Calculated properties

Task: estimate the rev-vdW-DF2 result for trigonal Al3Se2S (P3m1, No. 156) (with the lattice vectors of Ga3Se2S).
Answer: compression modulus 35 GPa

Task: estimate the PBEsol result for orthorhombic LaScPtNiZn4 (Amm2, No. 38).
Answer: heat of formation -0.49 eV atom⁻¹

Task: estimate the r²SCAN result for Ni3Sn4 (C2/m) (remark: doubtful: the average over energy may be far from the value at the Fermi level itself, and can even change the other way).
Answer: N(E) within ~0.2 eV of E_F 0.387 states/eV per atom

Q: What does HSE06 give for spinel zinc gallium oxide (Fd-3m, No. 227) (uniaxial ε_[001] = +1.6%, ε_⊥ = 0)?
A: The average nearest-neighbor distance ⟨d_NN⟩ is 1.995 angstrom, the smallest first-neighbour distance of zinc is 1.995 angstrom and the maximum distance from Zn to its first-shell neighbors is 1.995 angstrom.

Q: What does GFN1-xTB (tight binding) give for W2MoReSe8 (Imm2) (+2% biaxial strain in the (010) plane) (remark: doubtful: it relaxed to a cell whose proportions differ from the given one's by over 8%)?
A: The atomic volume is 19.7 Å^3/atom.

Task: estimate the r²SCANh result for LaPS (Pnma) (+3% uniaxial strain along [100], other dimensions held).
Answer: calculated smallest valence-to-conduction band gap at the same k-point 1.277 eV

Task: estimate the PBEsol result for orthorhombic disodium peroxide (NaO) (Cmce, No. 64).
Answer: speed of sound (shear waves, polycrystal) 3.215 km s⁻¹ and Debye characteristic temperature from elastic data 453.7 K

Q: What does r²SCAN give for orthorhombic ordered MgS0.5Te0.5 (Pmc21, No. 26)?
A: The Hill-averaged shear modulus G_H is 16.29 GPa, the Young's modulus E in the Hill approximation is 43.83 GPa, the Poisson's ratio (Voigt–Reuss–Hill average) is 0.346, the longitudinal sound velocity v_l (polycrystalline) is 4.697 km s⁻¹ and the speed of sound (shear waves, polycrystal) is 2.282 km s⁻¹.

Task: estimate the r²SCAN result for NaCl-type tin(II) sulfide (under an applied pressure of 3 GPa).
Answer: calculated band gap 0.00 eV
In experiments on SnS (orthorhombic (GeS-type, Pnma)) at ambient pressure, the band gap is 1.09 eV (single crystal, 300 K, optical absorption).

Q: What does LDA give for tetragonal tungstic oxide (P4/nmm, No. 129) (remark: doubtful)?
A: The harmonic average of the effective mass of holes over crystal directions is 1.523 m_0.

Task: estimate the HLE17 result for TaMoReSe6 (Cm).
Answer: harmonic average of the effective mass of holes over crystal directions 1.470 m_0

Q: What does HSE06 give for Ga4AlAs3Sb2 (Imm2) (-0.75% biaxial strain in the (100) plane)?
A: The atomic volume is 24.9 Å^3/atom.

Q: What does r²SCAN give for Cs2SiF6 (Fm-3m)?
A: The electron effective mass m* is 0.52 m_0.

Task: estimate the r²SCAN+D4 result for triclinic C6H8F4Hg2N2 (P-1, No. 2).
Answer: heat of formation -0.52 eV atom⁻¹

Task: estimate the PBEsol result for rhombohedral Mg2Hg3Zn2Te7 (R3m, No. 160) (remark: doubtful: the gap is so narrow that the bands may be crossed or inverted).
Answer: calculated smallest valence-to-conduction band gap at the same k-point 0.123 eV

Task: estimate the LAK result for cubic ZrCuF6 (Fm-3m, No. 225) (with the lattice vectors of ZrAuF6) (remark: doubtful: the average over energy may be far from the value at the Fermi level itself, and can even change the other way).
Answer: N(E) within ~0.2 eV of E_F 0.599 states/eV per atom

Q: What does HISS give for orthorhombic Li7Cu (Cmmm, No. 65) (sheared by +3% between the [010] and [100] axes)?
A: The calculated band gap is 0.00 eV.

Task: estimate the r²SCAN result for tetragonal RbAgC2 (P42/mmc, No. 131).
Answer: second-order elastic constant C33 13.15 GPa, second-order elastic constant C44 2.38 GPa and Poisson's ratio (Voigt–Reuss–Hill average) 0.300

Task: estimate the SevenNet-0 (machine-learned potential) result for ScHf2VC4 (P2/m) (-4.5% biaxial strain in the (010) plane, other dimensions held).
Answer: energy difference ΔE with respect to the unstrained lattice 81.92 meV/atom and ⟨σ_∥⟩ (tension positive) -27.80 GPa

Q: What does rev-vdW-DF2 give for orthorhombic germyl chloride (GeH3Cl) (Cmc21, No. 36) (under an applied pressure of 2 GPa)?
A: The atomic volume is 13.7 Å^3/atom.

Task: estimate the LDA result for Pt10PbSi (Pmmm) (remark: doubtful: it includes the strain energy of another functional's geometry).
Answer: heat of formation -0.10 eV atom⁻¹

Task: estimate the PBEsol result for tetragonal Sb2InSn (P4/mmm, No. 123).
Answer: second-order elastic constant C44 10.54 GPa, Poisson's ratio (Voigt–Reuss–Hill average) 0.322, longitudinal sound velocity v_l (polycrystalline) 3.568 km s⁻¹, speed of sound (shear waves, polycrystal) 1.827 km s⁻¹ and Debye characteristic temperature from elastic data 201.1 K

Q: What does mBJ give for cubic Pb3WO6 (Fm-3m, No. 225) (under an applied pressure of 3 GPa)?
A: The electron effective mass m* is 0.49 m_0.

Task: estimate the PBEsol result for tetragonal V10MnCuSi4 (I-42m, No. 121) (under an applied pressure of 20 GPa).
Answer: atomic volume 11.4 Å^3/atom

Task: estimate the r²SCAN result for Fe3NiS6 (R-3) (remark: doubtful).
Answer: atomic volume 16.1 Å^3/atom

Q: What does HSE06 give for Ga2Al2NP3 (P3m1)?
A: The lattice parameter along the a axis is 3.669 angstrom, the c is 12.13 angstrom, the mass density is 3.525 g/cm3, the average nearest-neighbor distance ⟨d_NN⟩ is 2.194 angstrom, the smallest first-neighbour distance of phosphorus is 2.292 angstrom and the maximum distance from P to its first-shell neighbors is 2.368 angstrom.

Task: estimate the r²SCAN+D3(BJ) result for trigonal SnPt3Te8 (P-3m1, No. 164) (+2% (0001) biaxial strain).
Answer: N(E) within ~0.4 eV of E_F 0.358 states/eV per atom, energy difference ΔE with respect to the unstrained lattice 9.208 meV/atom and ⟨σ_∥⟩ (tension positive) 2.756 GPa

Task: estimate the r²SCAN result for monoclinic CoSnTe (P21/c, No. 14).
Answer: atomic volume 20.5 Å^3/atom

Q: What does EAM (force field) give for monoclinic NiAgCu6 (P2/m, No. 10) (under an applied pressure of 5 GPa)?
A: The atomic volume is 12.1 Å^3/atom.

Task: estimate the PBEsol result for BaCo2Si (Pmmn).
Answer: magnetic moment per atom 0.41 Bohr magnetons per atom

Q: What does r²SCAN+rVV10 give for C18H4F4N4S4 (P-1) (at 3 GPa)?
A: The electron effective mass m* is 1.41 m_0.

Q: What does MACE-MPA-0 (machine-learned potential) give for trigonal LaIrSbO6 (P312, No. 149)?
A: The second-order elastic constant C44 is 47.89 GPa, the Poisson's ratio (Voigt–Reuss–Hill average) is 0.350, the longitudinal sound velocity v_l (polycrystalline) is 5.124 km s⁻¹, the speed of sound (shear waves, polycrystal) is 2.459 km s⁻¹ and the Debye characteristic temperature from elastic data is 340.1 K.